Benchmark for CuPO3F (P-1)

### Volume
| source | value | notes |
|---|---|---|
| r²SCAN | 13.24 Å³/atom | calculated |
| HSE06+D3 | 12.9 Å³/atom | calculated |
| r2SCAN+U | 13.3 Å³/atom | calculated |
| r2SCAN+U+rVV10 | 12.89 Å³/atom | calculated |
| expt. | 13.04 Å³/atom | 120 K, diffraction |